DFT results

Formula	Symmetry	Case	measured	Method	Computed band gap E_g [eV]
Ag2S6WZr	R3	-	-	HSE06@PBE	1.1
IrPdSi4Ti2	Pm	-1.5% biaxial strain in the (001) plane	-	GGA-PBE	0.0
O4WZn	P2/c	+3% shear strain between [100] and [010]	-	GGA-PBE	2.9
PbSe2Sr	R-3m	-	-	DFT-LDA	1.4
Al3AsP2	P3m1	-	-	DFT-LDA	1.3
1T-PtSe2	P-3m1	+0.75% biaxial strain in the (0001) plane	PtSe2 (1T, P-3m1): band gap 0.62 eV (film, bilayer, scanning tunneling spectroscopy)	optB88-vdW	0.0
cubic CaO3Zr	Pm-3m	-	-	GW (G0W0 from LDA)	5.1
AgHf2	Cmmm	-	-	GGA-PBEsol	0.0
O4SiW	Pnc2	-	-	r²SCAN	0.0
O5TiW	Pm	at 2.5 GPa	-	GLLB-SC	2.8
defect chalcopyrite Ga2HgSe4	-	-3% biaxial strain in the (110) plane, other dimensions held	unstrained Ga2HgSe4 (I-4): band gap 1.95 eV	HSE06@PBE	1.8
HfO8Zr3	Pmm2	-	-	revPBE	4.2